First-principles data

1. magnesium gallium nitride (Mg6Ga2N) (Fm-3m): optPBE-vdW near-Fermi-level density of states (DOS, window half-width ≈ 0.4 eV) 0.396 states/eV per atom, highest zone-center phonon frequency of the computed cell 465.5 cm^-1
2. Ga4InP2As3 (R3m): TASK theoretical lowest direct bandgap 1.633 eV
3. Ti2SSe3 (Pm), +3% uniaxial strain along [100], other dimensions held: r2SCAN+D3(BJ) near-Fermi-level density of states (DOS, window half-width ≈ 0.2 eV) 0.186 states/eV per atom, strain-induced change in total energy 2.184 meV atom⁻¹, uniaxial stress σ (positive in tension) 1.008 GPa
4. Al2GaP2Sb (Imm2): PET-OMAD-S+D3(BJ) (machine-learned potential) formation enthalpy -0.29 eV per atom
5. Ti-Nb-Mo-Al compound TiNbMoAl (P4mm), +5.4% shear strain between [001] and [110]: DFT (PBEsol) theoretical bandgap energy 0.00 eV
6. Ga4BP5 (R3m): GW (G0W0@HSE06) theoretical bandgap energy 1.74 eV
7. Ta-W-Mo compound TaW2Mo (Imm2): MACE-MPA-0 (machine-learned potential) lowest zone-center optical phonon frequency (negative if imaginary) 142.9 cm^-1
8. magnesium cadmium zinc oxide (MgCdZnO3) (R3m): DFT (PBEsol) lowest zone-center optical phonon frequency (negative if imaginary) 52.50 cm^-1
9. PtAg3 (Pm-3m), +3% uniaxial strain along [111]: MS-PBEl theoretical bandgap energy 0.00 eV
10. rutile RuO2: r2SCAN meta-GGA phonon-limited basal-plane resistivity at 300 K 30.11 μΩ·cm, ρph(300 K) along c 36.11 μΩ·cm, e-ph coupling constant 0.620, electron mean free path λ (300 K) 5.499 nm; vs experiment: resistivity = 36.1 μΩ cm (single crystal, 300 K), resistivity = 36 μΩ cm (along c, 295 K, AC four-probe)
11. Ta-Au compound Ta4Au (I4/m), +1% biaxial strain in the (110) plane: HSE06 hybrid DFT theoretical bandgap energy 0.00 eV
12. magnesium indium hafnium oxide (MgIn2HfO6) (R3): DFT (PBEsol) K0 159 GPa